LDA predicts that Hg2SeS (P-4m2) (-2.4% biaxial strain in the (100) plane) has a lowest Γ-point phonon frequency excluding acoustic modes (imaginary reported as negative) of 17.77 cm^-1. As measured, InTe (Fm-3m) has a = 6.18 Å (cubic rocksalt, 300 K, powder X-ray diffraction). As measured, InTe (I4/mcm) has a density of 6.29 g/cm³ (298 K). PBE+D3(BJ) predicts that rock-salt indium(II) telluride has a mass density of 6.802 g/cm³, an average distance from each atom to its closest neighbor of 3.093 Å, a lattice parameter a of 6.186 Å and a shortest In–X distance (X any atom) of 3.093 Å. MACE-MPA-0 (machine-learned potential) predicts that NiPd (C2/m) (remark: without LO-TO splitting) has a highest phonon wavenumber at q = 0 (without LO–TO splitting) of 239 cm^-1. PW91 gives hafnium zirconate (P-4m2) (+3.38% shear strain between [110] and [001]) a m_e* of 0.90 m₀. optB88-vdW predicts that NiPtGeSi (P21/m) has a density of states within about 0.2 eV of the Fermi energy of 0.368 states/eV per atom. PBEsol predicts that AuCuIn8 (C222) (-3% biaxial strain in the (001) plane) has a lattice parameter a of 6.006 Å, a lattice constant b of 11.57 Å, a lattice constant c of 6.491 Å, a mass density of 8.679 g/cm³, an average distance from each atom to its closest neighbor of 2.706 Å and a shortest bond length from Cu to its first coordination sphere of 2.671 Å. PBEsol predicts that AlGaNSb (P3m1) has a mass density of 5.188 g/cm³, an average distance from each atom to its closest neighbor of 2.118 Å, a lattice parameter a of 3.602 Å, a lattice constant c of 6.622 Å and an average Al-site bond length (first coordination sphere) of 1.867 Å. SevenNet-l3i5 (machine-learned potential) predicts that ZrTa2NbN4 (Cmmm) has a lowest Γ-point phonon frequency excluding acoustic modes (imaginary reported as negative) of -145.0 cm^-1. r2SCAN+rVV10 gives BaVO2S (Pmm2) (no spin) (remark: doubtful) a density of states within about 0.4 eV of the Fermi energy of 0.578 states/eV per atom. PBE gives CoRu2Mo (P4/mmm) a θ_D^el of 524.5 K. SCAN predicts that K2NCl (P-6m2) has a density of states within about 0.2 eV of the Fermi energy of 0.758 states/eV per atom. PET-OMat-S (machine-learned potential) predicts that NbGe2Sb (R3m) (remark: doubtful: it relaxed to a cell whose proportions differ from the given one's by over 8%) has a ΔH_f of 0.1 eV per atom. PBE predicts that NiCo4Hf5 (P4/mmm) (+3% biaxial strain in the (001) plane, other dimensions held) has a magnetization M of 0.4 μB per atom. WC predicts that Cd2Rh (P4/mmm) (-0.8% biaxial strain in the (001) plane) (remark: without LO-TO splitting) has a highest phonon wavenumber at q = 0 (without LO–TO splitting) of 240 cm^-1. PBE gives W2Ti (Cmmm) (+1.5% biaxial strain in the (001) plane) a cell volume per atom of 16 Å³/atom. In the lab, GeO2 (P42/mnm) shows a band gap of 4.68 eV (rutile). PBEsol gives rutile germanium(IV) oxide (P42/mnm) a calculated E_g of 1.6 eV.